First-principles data

## LaYTl₂S₄ (P2/m), +2.4% (001) biaxial strain, out-of-plane dimension fixed
hybrid DFT (HSE06) results
calculated smallest valence-to-conduction band gap at the same k-point: 2.763 eV

## Ba₂InPO₆ (Fm3̄m), +0.75% (001) biaxial strain
DFT (PBEsol) results
calculated smallest valence-to-conduction band gap at the same k-point: 0.506 eV

## ZnCdGe₂P₃As (P1)
hybrid DFT (HSE06) results
calculated smallest valence-to-conduction band gap at the same k-point: 1.598 eV
mh* (harmonic average over directions): 0.229 m_0

## MgGeN2 (P3m1), -3% uniaxial strain along [0001], other dimensions held
PBE0 results
calculated smallest valence-to-conduction band gap at the same k-point: 2.275 eV
measured: MgGeN2 (Pna21): band gap = 4.28 eV (film, optical transmittance)

## beta-ZrMo₂O₈, uniaxially strained by -1.5% along [001]
DFT (r2SCAN) results
calculated smallest valence-to-conduction band gap at the same k-point: 3.427 eV

## KNa2BiBr6 (R3)
hybrid DFT (HSE06) results
calculated smallest valence-to-conduction band gap at the same k-point: 4.603 eV

## Hg₃CdSe₂Te₂ (Pmm2), constrained to the Hg₃ZnSe₂Te₂ lattice
HSEsol results
calculated smallest valence-to-conduction band gap at the same k-point: 0.176 eV

## VBiO₅ (C2/c), -0.75% (001) biaxial strain
r²SCAN50+SOC results
calculated smallest valence-to-conduction band gap at the same k-point: 5.392 eV

## RbLi2BiBr3Cl3 (P1), +0.5% biaxial strain in the (100) plane
GW (G₀W₀@r²SCAN) results
calculated smallest valence-to-conduction band gap at the same k-point: 5.793 eV

## Ac₂O₃ (P3̄m1), external pressure of 8 GPa
AM05 results
calculated smallest valence-to-conduction band gap at the same k-point: 3.911 eV

## wurtzite GaP (P63mc), at 0.5 GPa
GW (G₀W₀@PBE) results
calculated smallest valence-to-conduction band gap at the same k-point: 2.040 eV
measured: GaP (P63mc): band gap = 2.19 eV (nanostructure, film, 10 K, photoluminescence excitation)

## Ba₂Nb₂O₇ (C2/m), external pressure of 16 GPa
hybrid DFT (HSE06) results
calculated smallest valence-to-conduction band gap at the same k-point: 4.224 eV

## TlYTe₂ (R3m), constrained to the TlBiTe₂ lattice
DFT-LDA results
calculated smallest valence-to-conduction band gap at the same k-point: 1.327 eV

## YNbS₄ (C2/c)
mTASK results
calculated smallest valence-to-conduction band gap at the same k-point: 1.165 eV

## MgZnSe₂ (P3m1), uniaxially strained by -3% along [0001], zero transverse strain
hybrid DFT (HSE06) results
calculated smallest valence-to-conduction band gap at the same k-point: 2.778 eV

## MgSn2S2Se (Immm)
SCAN0 results
calculated smallest valence-to-conduction band gap at the same k-point: 1.953 eV

## InGa2P3 (P3m1), +1.6% biaxial strain in the (0001) plane
DFT (r2SCAN) results
calculated smallest valence-to-conduction band gap at the same k-point: 1.276 eV

## MgSnBr₆ (R3̄)
EV93 results
calculated smallest valence-to-conduction band gap at the same k-point: 1.577 eV

## BeO (I4/m), +4.5% (001) biaxial strain, out-of-plane dimension fixed
DFT (PBEsol) results
calculated smallest valence-to-conduction band gap at the same k-point: 5.764 eV
measured: unstrained BeO (wurtzite, P63mc): band gap = 10.6 eV

## Rb2InBiIBr5 (P1), on the lattice of K2InBiIBr5
hybrid DFT (HSE06) results
calculated smallest valence-to-conduction band gap at the same k-point: 1.297 eV

## ZrSe₂I₂ (C2/m)
GW (G₀W₀@r²SCAN) results
calculated smallest valence-to-conduction band gap at the same k-point: 2.341 eV

## Au₂ZnSiS₄ (Pmn2₁), -1.2% (001) biaxial strain
optB88-vdW results
calculated smallest valence-to-conduction band gap at the same k-point: 1.477 eV

## Ag₂VAsO₆ (P1̄)
HISS results
calculated smallest valence-to-conduction band gap at the same k-point: 3.562 eV

## Mg₂HgZnTe₄ (Pmm2), +1.6% (100) biaxial strain
r²SCAN+D3(BJ) results
calculated smallest valence-to-conduction band gap at the same k-point: 1.282 eV

## Sn₂Ge₃S₂Se₃ (R3m), uniaxially strained by -0.75% along [0001]
DFT-LDA results
remark: doubtful: the gap is so narrow that the bands may be crossed or inverted
calculated smallest valence-to-conduction band gap at the same k-point: 0.317 eV

## MgZn₃S₃Se (Amm2), -3% (001) biaxial strain
hybrid DFT (HSE06) results
calculated smallest valence-to-conduction band gap at the same k-point: 3.056 eV

## InAlPAs (R3m), +0.5% (0001) biaxial strain
MS2 results
calculated smallest valence-to-conduction band gap at the same k-point: 1.689 eV

## Li₂BaSrAs₂ (P3̄m1), constrained to the Li₂BaSrP₂ lattice
PBE0 results
calculated smallest valence-to-conduction band gap at the same k-point: 2.312 eV

## YSeCl (F4̄3m)
hybrid DFT (HSE06) results
calculated smallest valence-to-conduction band gap at the same k-point: 3.432 eV
median of the optical transition energies: 6.878 eV

## CaMg₂Se₃ (Immm)
HSEsol results
calculated smallest valence-to-conduction band gap at the same k-point: 3.133 eV

## Ag₂TlBiCl₆ (R3), +1% (0001) biaxial strain
DFT (r2SCAN) results
calculated smallest valence-to-conduction band gap at the same k-point: 3.096 eV

## KGeP (R3m)
PBEsol+D3(BJ) results
calculated smallest valence-to-conduction band gap at the same k-point: 0.946 eV